First-principles data

At the PET-OMat-S (machine-learned potential) level, Cd3Te5Zn2 (space group R3m) (+3% [11-20] uniaxial strain, lateral dimensions fixed) (remark: without LO-TO splitting) shows a highest Γ-point phonon frequency of 171 cm⁻¹.
According to DFT (r2SCAN), AsBr6Li2Tl (space group R-3) (constrained to the Li2TlSbBr6 lattice) (remark: without LO-TO splitting) has a highest Γ-point phonon frequency of 259 cm⁻¹.
According to PET-OMat-S (machine-learned potential), CaMgYZn (space group P4mm) (remark: doubtful: it relaxed to a cell whose proportions differ from the given one's by over 8%; without LO-TO splitting) has a highest Γ-point phonon frequency of 204 cm⁻¹.
According to DFT (PBEsol), CdCu2HfSe2Te2 (space group Fmm2) (biaxially strained by +1% in the (001) plane) (remark: without LO-TO splitting) has a highest Γ-point phonon frequency of 228 cm⁻¹.
At the SG4 level, Hg2SeTe2Zn (space group Imm2) (pressurized to 6 GPa) (remark: without LO-TO splitting) shows a highest Γ-point phonon frequency of 228 cm⁻¹.
According to hybrid DFT (HSE06), MgSiZn (space group F-43m) (remark: without LO-TO splitting) has a highest Γ-point phonon frequency of 252 cm⁻¹.
According to rVV10, 1T-MnSe2 (space group P-3m1) (+2.25% biaxial strain in the (0001) plane, other dimensions held) (remark: without LO-TO splitting) has a highest Γ-point phonon frequency of 257 cm⁻¹.
According to rVV10, Se2Te2TiW (space group P3m1) (constrained to the NbWSe2Te2 lattice) (remark: without LO-TO splitting) has a highest Γ-point phonon frequency of 301 cm⁻¹.
At the hybrid DFT (HSE06) level, SrAl2Si2O8 (space group P-3) (remark: without LO-TO splitting) shows a highest Γ-point phonon frequency of 1186 cm⁻¹.
According to DFT (r2SCAN), ZnO2 (space group Pa-3) (remark: without LO-TO splitting) has a highest Γ-point phonon frequency of 882 cm⁻¹.
According to PET-MAD-S 1.6 (machine-learned potential), Hg7MgSSe7 (space group P3m1) (remark: without LO-TO splitting) has a highest Γ-point phonon frequency of 296 cm⁻¹.
According to Tersoff (force field), zinc-blende GeSi (space group F-43m) (sheared by +3.6% between the [001] and [110] axes) (remark: without LO-TO splitting) has a highest Γ-point phonon frequency of 455 cm⁻¹. Measurements on Si0.5Ge0.5 (diamond-type random alloy, Fd-3m) find a highest zone-centre phonon of 490 cm⁻¹ (film, 300 K, Raman scattering).
At the DFT (PBEsol) level, ScGaAl2N4 (space group P3m1) (remark: without LO-TO splitting) shows a highest Γ-point phonon frequency of 759 cm⁻¹.
According to DFT (PBEsol), Ge2Mg3PtSi3 (space group P-62m) (remark: without LO-TO splitting) has a highest Γ-point phonon frequency of 324 cm⁻¹.
According to DFT (PBEsol), InAl2P2As (space group Cm) (remark: without LO-TO splitting) has a highest Γ-point phonon frequency of 435 cm⁻¹.
According to DFT (r2SCAN), B7P2Bi3Sb2 (space group R3m) (remark: without LO-TO splitting) has a highest Γ-point phonon frequency of 746 cm⁻¹.
At the hybrid DFT (HSE06) level, HgPb3S4 (space group P4/mmm) (remark: without LO-TO splitting) shows a highest Γ-point phonon frequency of 276 cm⁻¹.
At the DFT (r2SCAN) level, Br2IK (space group R-3m) (remark: without LO-TO splitting) shows a highest Γ-point phonon frequency of 163 cm⁻¹.
At the DFT (r2SCAN) level, AsAuGe (space group P3m1) (remark: without LO-TO splitting) shows a highest Γ-point phonon frequency of 145 cm⁻¹.
According to PET-MAD-S 1.6 (machine-learned potential), CHf2NTa (space group R3m) (remark: without LO-TO splitting) has a highest Γ-point phonon frequency of 588 cm⁻¹.
At the MACE-MPA-0 (machine-learned potential) level, Cd2HgMg2S5 (space group R3m) (remark: without LO-TO splitting) shows a highest Γ-point phonon frequency of 360 cm⁻¹.
At the rVV10 level, S (space group Cmme) (pressurized to 0.5 GPa) (remark: without LO-TO splitting) shows a highest Γ-point phonon frequency of 702 cm⁻¹. In experiments on S (Fddd) at ambient pressure, the highest zone-centre phonon is 477 cm⁻¹ (the highest of the modes with A_g symmetry, below 20 K, by vibrational spectroscopy).
According to MACE-MPA-0 (machine-learned potential), TbRu2B2 (space group I4/mmm) (on the lattice of TbFe2B2) (remark: without LO-TO splitting) has a highest Γ-point phonon frequency of 524 cm⁻¹.
At the DFT (PBEsol) level, Cl4Cs2Yb (space group I4/mmm) (biaxially strained by +1.5% in the (001) plane) (remark: without LO-TO splitting) shows a highest Γ-point phonon frequency of 227 cm⁻¹.
At the hybrid DFT (HSE06) level, N3Y2Zr (space group P-3m1) (remark: without LO-TO splitting) shows a highest Γ-point phonon frequency of 520 cm⁻¹.
According to PBEsol+SOC, LaAg2Al2 (space group I4/mmm) (remark: without LO-TO splitting) has a highest Γ-point phonon frequency of 343 cm⁻¹.
According to DFT (r2SCAN), AlAs2Ga2InN2 (space group Cm) (remark: without LO-TO splitting) has a highest Γ-point phonon frequency of 664 cm⁻¹.
At the PET-OMat-S (machine-learned potential) level, Ti2HfBi (space group P4/mmm) (on the lattice of Ti2TaBi) (remark: without LO-TO splitting) shows a highest Γ-point phonon frequency of 226 cm⁻¹.
At the DFT (PBEsol) level, CdP2Si (space group I-42d) (+1.5% [100] uniaxial strain, lateral dimensions fixed) (remark: without LO-TO splitting) shows a highest Γ-point phonon frequency of 466 cm⁻¹.
According to PET-MAD-S 1.6 (machine-learned potential), Cl6SnZr (space group R-3) (uniaxial strain ∥ [0001]: +0.8%) (remark: without LO-TO splitting) has a highest Γ-point phonon frequency of 322 cm⁻¹.
According to DFT (PBEsol), cubic GaSb (biaxially strained by +1% in the (001) plane) (remark: without LO-TO splitting) has a highest Γ-point phonon frequency of 217 cm⁻¹. Measurements on GaSb (F-43m) find a highest zone-centre phonon of 226 cm⁻¹ (by Raman scattering, on a bulk sample).
At the EAM (force field) level, Al3CuPd2 (space group P-3m1) (remark: without LO-TO splitting) shows a highest Γ-point phonon frequency of 255 cm⁻¹.